DFT results

compound & symmetry & experimental value & functional & result \\
\hline
TlAlTiO$_4$ & Imm2 & - & HSE06 & calculated least direct gap 4.59 eV \\
PdPtSeBr$_2$ & Cm & - & HSE06 & calculated least direct gap 1.87 eV \\
tritin tetraoxide (Sn$_3$O$_4$) & Pnma & - & r²SCAN & calculated least direct gap 2.83 eV \\
LiCu$_2$TaO$_4$ & C2/c & - & HSE06 & calculated least direct gap 3.51 eV \\
cadmium selenocyanate (Cd(SeCN)$_2$) & P2$_1$/c & - & HSE06 & calculated least direct gap 3.98 eV \\
Li3MnOF3 & P4/nmm & - & r²SCAN+U & calculated least direct gap 3.34 eV \\
MgHCl & P4/nmm & - & HSE06 & calculated least direct gap 3.57 eV \\
LiBa$_2$SbTe & P$\bar{6}$m2 & - & HSE06 & calculated least direct gap 1.77 eV \\
RbSrIrH$_6$ & F$\bar{4}$3m & - & HSE06 & calculated least direct gap 4.48 eV \\
TlFeSe$_2$ & Fdd2 & - & HSE06 & calculated least direct gap 1.73 eV \\
TlGeI$_2$Br & Cm & - & HSE06 & calculated least direct gap 1.01 eV \\
(SCl2)(Br2) & Pmmn & - & HSE06 & calculated least direct gap 2.04 eV \\
Cs2Se3S2 & Cm & - & HSE06 & calculated least direct gap 2.01 eV \\
Hg$_2$GeTe$_4$ & I$\bar{4}$ & band gap = 0.4 eV (polycrystal, Goldsmid-Sharp estimate from the measured Seebeck maximum) & HSE06 & calculated least direct gap 0.79 eV \\
disilver telluride (Ag$_2$Te) & Pbcm & Ag2Te (P21/c): band gap = 0.06 eV (bulk); Ag2Te (orthorhombic): density = 8.4 g/cm³ (298 K) & HSE06 & calculated least direct gap 1.46 eV; calculated band gap with spin-orbit coupling 1.17 eV; density 6.61 g/cm³; energy above competing phases 19 meV/atom \\
CsPO2S & P-1 & - & HSE06 & calculated least direct gap 5.56 eV \\
Sr$_2$YPaO$_6$ & Fm$\bar{3}$m & - & HSE06 & calculated least direct gap 5.04 eV \\
BeCN$_2$ & Pc & - & HSE06 & calculated least direct gap 3.08 eV \\
lead(II) squarate (PbC$_4$O$_4$) & C2/m & - & r²SCAN & calculated least direct gap 2.11 eV \\
RhAsS & Pmn2$_1$ & - & r²SCAN & calculated least direct gap 1.23 eV \\
RbCu2TaS4 & Pbcm & - & HSE06 & calculated least direct gap 3.01 eV \\
RaPb$_2$F$_6$ & Immm & - & HSE06 & calculated least direct gap 6.26 eV; density 7.36 g/cm³; energy above competing phases 12 meV/atom \\
NaTlCl$_4$ & I4$_1$/a & - & r²SCAN & calculated least direct gap 2.47 eV \\
Li$_2$HgGeTe$_4$ & I$\bar{4}$ & - & HSE06 & calculated least direct gap 1.88 eV; density 5.24 g/cm³; energy above competing phases -6 meV/atom \\
GaB$_2$P$_3$O$_{12}$ & C2 & - & r²SCAN & calculated least direct gap 6.45 eV \\
LiAl7Si2N10 & P21 & - & r²SCAN & calculated least direct gap 4.83 eV \\
CaY2Te4 & P2/m & - & HSE06 & calculated least direct gap 1.22 eV \\
potassium aluminium tetrafluoride (KAlF$_4$) & P4/mbm & - & HSE06 & calculated least direct gap 9.57 eV \\
CsSrPSeS$_3$ & Pnma & - & r²SCAN+rVV10 & calculated least direct gap 2.78 eV \\
Bi$_2$IrSe$_4$Cl & C2/m & - & HSE06 & calculated least direct gap 1.13 eV \\
BeAl$_2$S$_4$ & I$\bar{4}$2m & - & HSE06 & calculated least direct gap 4.00 eV \\
K3CdAsSe & Pmc21 & - & r²SCAN & calculated least direct gap 1.10 eV \\